1. WMoO6, sheet: HSE06 (remark: doubtful) electron affinity 8.34 eV
2. HfZrS2Se2 in P3m1, trigonal: PBE+D3(BJ) formation energy -1.52 eV/atom
3. SnTe in P63/mmc, hexagonal: GW (G₀W₀@PBE) theoretical band gap 0.59 eV; vs experiment: SnTe (Fm-3m): band gap = 0.2 eV
4. Cs2AuInI6 in P4/mmm, tetragonal: LDA density of states within about 0.2 eV of the Fermi level 0.122 states/eV per atom
5. Al4AsPS3 in P-6m2: r2SCAN theoretical band gap 0.00 eV
6. TiAl3-type TaGa3: PBE (remark: without LO-TO splitting) highest zone-center phonon frequency 215 cm-1
7. HfSnO4 in R-3m, rhombohedral, at 8 GPa: SevenNet-l3i5 (machine-learned potential) enthalpy relative to the I41/a structure 72.35 meV/atom
8. AlInO3 in R3c, rhombohedral, (0001) in-plane biaxial strain of -0.8%: HSE06@PBE theoretical band gap 4.12 eV
9. cubic WC: rev-vdW-DF2 (remark: without LO-TO splitting) highest zone-center phonon frequency 406 cm-1
10. MgZn4O5 in P63mc: PBEsol mean electron effective mass 0.19 m_e
11. Ba3Fe2O5Se in P4/mmm, tetragonal: r²SCAN+rVV10 net magnetic moment 0.84 μB/atom
12. cubic GeTe: PET-OMAD-S (machine-learned potential) shear modulus (Hill average) 31.52 GPa, Young's modulus (Hill average) 78.92 GPa, energy relative to the R3m structure 4.64 meV/atom, Poisson's ratio (Hill average) 0.252, longitudinal speed of sound in a polycrystal 3.829 km/s, transverse speed of sound in a polycrystal 2.206 km/s; vs experiment: GeTe (R3m): shear modulus = 23.4 GPa (ultrasonic pulse-echo time of flight), Young's modulus = 50.9 GPa (resonant ultrasound spectroscopy at room temperature), longitudinal speed of sound = 3.3 km/s (polycrystal, resonant ultrasound spectroscopy); GeTe (rhombohedral, R3m): Poisson's ratio = 0.25 (ceramic, 300 K, derived from ultrasonic sound velocities), transverse speed of sound = 1.959 km/s (ceramic, 300 K, ultrasonic flaw detector)